crystal & symmetry & case & theory & result & lab value \\
\hline
Ag8Cu7Al & P3m1 & - & GGA-PBE & length of lattice vector a 2.819 Å; unit cell dimension c 35.57 Å; theoretical density 9.057 g cm⁻³; mean NN distance 2.691 Å; minimum first-shell coordination distance d_min of Al 2.553 Å; maximum first-shell Al–neighbour separation r_max 2.819 Å & - \\
FeGa3 & P42/mnm & (001) plane strained biaxially by -1.5% & GGA-PBE & length of lattice vector a 6.173 Å; unit cell dimension c 6.664 Å; theoretical density 6.932 g cm⁻³; mean NN distance 2.363 Å; minimum first-shell coordination distance d_min of Ga 2.331 Å; maximum first-shell Ga–neighbour separation r_max 2.495 Å & unstrained FeGa3 (P42/mnm): a = 6.253, c = 6.546 Å (1.5 K, neutron powder diffraction) \\
TiNbRu4IrAl3 & Amm2 & (100) plane strained biaxially by -0.75% & r²SCAN & length of lattice vector a 3.093 Å; b-axis lattice constant 4.285 Å; unit cell dimension c 21.18 Å; theoretical density 9.683 g cm⁻³; mean NN distance 2.559 Å; minimum first-shell coordination distance d_min of Ti 2.497 Å & - \\
Ti4GaC2Bi & P-6m2 & - & GGA-PBE & length of lattice vector a 3.187 Å; unit cell dimension c 13.61 Å; theoretical density 6.852 g cm⁻³; mean NN distance 2.343 Å; minimum first-shell coordination distance d_min of Ga 2.858 Å; maximum first-shell Ga–neighbour separation r_max 3.187 Å & - \\
RuPtInSb & Cm & (001) plane strained biaxially by -1.2% & r²SCAN & length of lattice vector a 12.80 Å; b-axis lattice constant 4.227 Å; unit cell dimension c 5.653 Å; theoretical density 11.62 g cm⁻³; mean NN distance 2.671 Å; minimum first-shell coordination distance d_min of In 2.651 Å & - \\
MoSi3C4 & P3m1 & - & r²SCAN & length of lattice vector a 3.098 Å; unit cell dimension c 10.59 Å; theoretical density 4.304 g cm⁻³; mean NN distance 1.904 Å; minimum first-shell coordination distance d_min of C 1.884 Å; maximum first-shell C–neighbour separation r_max 2.124 Å & - \\
W4Se5Te3 & Cm & -0.75% uniaxial strain along [001] & PBE+D3(BJ) & length of lattice vector a 27.14 Å; b-axis lattice constant 3.365 Å; unit cell dimension c 5.757 Å; theoretical density 9.745 g cm⁻³; mean NN distance 2.577 Å; minimum first-shell coordination distance d_min of Te 2.707 Å & - \\
PbCd5S2Se4 & Cm & +1.5% [010] uniaxial strain & r²SCAN & length of lattice vector a 18.62 Å; b-axis lattice constant 4.372 Å; unit cell dimension c 8.783 Å; theoretical density 5.435 g cm⁻³; mean NN distance 2.623 Å; minimum first-shell coordination distance d_min of Cd 2.530 Å & - \\
Pd5PtGe3 & Amm2 & (001) plane strained biaxially by -3% & GGA-PBEsol & length of lattice vector a 3.381 Å; b-axis lattice constant 11.17 Å; unit cell dimension c 6.970 Å; theoretical density 11.93 g cm⁻³; mean NN distance 2.485 Å; minimum first-shell coordination distance d_min of Ge 2.434 Å & - \\
Cs3Ni2F7 & I4/mmm & - & PBE+U & length of lattice vector a 4.254 Å; unit cell dimension c 23.31 Å & - \\
SnSiO4 & P21/c & 2 GPa & GGA-PBEsol & length of lattice vector a 5.258 Å; b-axis lattice constant 4.538 Å; unit cell dimension c 5.267 Å; theoretical density 5.978 g cm⁻³; mean NN distance 1.818 Å; minimum first-shell coordination distance d_min of Sn 2.017 Å & - \\
PtPdNi2Si4 & Pm & (100) plane strained biaxially by +2% & GGA-PBE & length of lattice vector a 5.325 Å; b-axis lattice constant 3.518 Å; unit cell dimension c 5.994 Å; theoretical density 7.858 g cm⁻³; mean NN distance 2.359 Å; minimum first-shell coordination distance d_min of Pt 2.412 Å & - \\